First-principles data

With LDA, we obtain for KI [Fm-3m] a Hill-averaged shear modulus GH of 7.71 GPa, an E_VRH of 19.93 GPa, an elastic stiffness constant C11 of 40.52 GPa, an elastic stiffness constant C12 of 3.72 GPa and an elastic stiffness constant C44 of 3.91 GPa. When KI (Fm-3m) is measured, the shear modulus is 6.21 GPa, the Young's modulus is 14 GPa, the C11 is 26.7 GPa (single crystal, 293 K, ultrasonic), the C12 is 4.3 GPa (cubic, single crystal, 298 K) and the C44 is 3.64 GPa (ultrasonic pulse technique).
With PBEsol, we obtain for an atomically thin sheet of ordered W0.5Mo0.5S2 an electron affinity of 4.15 eV.
Calculations on NbN [Fm-3m] with SevenNet-0 (machine-learned potential) yield a volume of 11.0 Å3/atom. As measured, NbN (Fm-3m) has a volume of 10.47 Å³/atom (diffraction).
Calculations on Al2CuRu [P4/mmm] (-3% biaxial strain in the (100) plane) with PBE yield an average DOS within approximately ±0.2 eV of the Fermi level of 0.298 states/eV per atom, a Fermi velocity averaged over the Fermi surface of 6.621 10⁵ m/s, an E(ε) − E(0) of 18.51 meV/atom and a ⟨σ∥⟩ (tension positive) of -7.699 GPa.
With PBE, we obtain for awaruite (Ni3Fe) (remark: without LO-TO splitting) a highest-frequency Γ mode without LO–TO splitting of 269 cm⁻¹.
Calculations on CdTe (+1.2% uniaxial strain along [001]) with AM05 yield a computed minimum direct band gap of 0.659 eV. When unstrained CdTe (β, F-43m) is measured, the band gap is 1.44 eV (300 K).
Calculations on NbLiO2 [P63/mmc] (+1% biaxial strain in the (0001) plane) with PBE yield an E(ε) − E(0) of 2.787 meV/atom and a ⟨σ∥⟩ (tension positive) of 4.968 GPa.
With PBEsol, we obtain for Al2BP3 [P3m1] (on the lattice of Ga2BP3) a mh* (harmonic average over directions) of 0.343 m_e.
With rev-vdW-DF2, we obtain for Ge2SbAsSe5 [P3m1] an E_form of -0.22 eV per atom.
Calculations on rock-salt AlP with optB88-vdW yield an elastic stiffness constant C44 of 46.20 GPa.
With PBEsol, we obtain for Ga4Ru3 [C2/m] (+1% biaxial strain in the (100) plane) a unit-cell edge length a of 11.47 Å, a b of 4.108 Å, a cell parameter along the c axis of 5.148 Å, a density of 8.499 g/cc, an average nearest-neighbor distance ⟨dNN⟩ of 2.510 Å and a shortest Ga–neighbor distance in the first coordination shell of 2.529 Å.
Calculations on NiLa2O4 [Fmmm] with LDA yield a maximum local spin moment of 1.169 μB. In the lab, NiLa2O4 (P42/ncm) shows an ordered moment of 1.7 μB (for Ni, roughly).
Calculations on Ga2Al3P3As2 [Cm] with PBE+D3 (remark: doubtful) yield a CBM effective mass of 0.35 m_e.
Calculations on CsCl-type LiAg [Pm-3m] with r2SCAN yield a volume of 15.6 Å3/atom. As measured, it has a volume of 15.90 Å³/atom (diffraction).
Calculations on CuSbS2 [R-3m] with RPBE yield an average DOS within approximately ±0.2 eV of the Fermi level of 0.151 states/eV per atom and a Fermi velocity averaged over the Fermi surface of 4.514 10⁵ m/s.
Calculations on ordered Hf0.25Zr0.25Ti0.5Si [Pmmm] (at 10 GPa) with r2SCAN yield a largest Ti–ligand distance in the first coordination shell of 2.835 Å and a change in cell volume of -7.268 %.
Calculations on Na2PtO2 [Immm] (+2.4% biaxial strain in the (001) plane) with PBE yield a unit-cell edge length a of 3.251 Å, a b of 4.754 Å, a cell parameter along the c axis of 9.435 Å, a density of 6.220 g/cc, an average nearest-neighbor distance ⟨dNN⟩ of 2.206 Å and a shortest O–neighbor distance in the first coordination shell of 2.082 Å. In experiments on Na2PtO2 (Immm), a = 3.119, b = 4.585, c = 9.588 Å (diffraction, on the paper's own axes).
Calculations on WSSe [P-6m2] (on the lattice of ReSSe) with vdW-DF yield a computed minimum direct band gap of 1.365 eV. Measurements on WSSe (alloy, P63/mmc) find an optical gap of 1.77 eV (1 layer, micro-photoluminescence peak).
With PBE, we obtain for Nb2CN [P4/mmm] (remark: without LO-TO splitting) a highest-frequency Γ mode without LO–TO splitting of 533 cm⁻¹.
Calculations on a sheet of MoReS4 with PBE+SOC yield a WF of 4.50 eV.
With PBE, we obtain for Ni2CoMn [Pmmm] (-3% uniaxial strain along [001]) a largest Co–ligand distance in the first coordination shell of 2.504 Å and an average transverse strain of 0.704 %.
With PET-OMat-S (machine-learned potential), we obtain for NiCdSe2 [R3m] (-0.8% biaxial strain in the (0001) plane) a volume of 23.6 Å3/atom.
With PBE, we obtain for SiAl2 [I4/mmm] an average DOS within approximately ±0.2 eV of the Fermi level of 0.407 states/eV per atom.
With PBEsol+U+D3, we obtain for delafossite AlAuO2 [R-3m] a CBM effective mass of 0.53 m_e.
Calculations on MoTaV2O8 [Cmmm] (-2.25% uniaxial strain along [100]) with BLYP yield an average DOS within approximately ±0.4 eV of the Fermi level of 0.488 states/eV per atom, a degree of spin polarisation around EF of 81.25 % and a maximum local spin moment of 1.556 μB.
With PBE, we obtain for Cs2Se [P63/mmc] a CBM effective mass of 0.26 m_e.
Calculations on TiSiO4 [F-43m] (+2.4% shear strain between [110] and [001]) with rigid-ion Morse (force field) yield an E(ε) − E(0) of 1.901 meV/atom and a shear stress σs of 1.266 GPa.
With PET-MAD-S 1.6 (machine-learned potential), we obtain for Li2PbSi [P63/mmc] (at 2 GPa) a volume of 20.8 Å3/atom.
With PBE, we obtain for Pd2EuGe2 [P4/nmm] (-1.5% biaxial strain in the (110) plane) (remark: doubtful) an average DOS within approximately ±0.2 eV of the Fermi level of 1.053 states/eV per atom and a degree of spin polarisation around EF of 54.11 %.
With MACE-MPA-0 (machine-learned potential), we obtain for WC-type ZrTe (+1.5% biaxial strain in the (0001) plane, other dimensions held) (remark: without LO-TO splitting) a highest-frequency Γ mode without LO–TO splitting of 167 cm⁻¹.
With PBE, we obtain for ordered Ba0.5Sr0.5VS3 [P-6m2] a volume of 21.8 Å3/atom.
Calculations on ordered In0.75Ga0.25P [Amm2] (+1.12% shear strain between [100] and [010]) with PBEsol yield a computed bandgap of 0.53 eV. Measurements on In0.75Ga0.25P (P63mc) find a band gap of 1.6 eV (nanostructure, 10 K, photoluminescence assigned to band-to-band emission).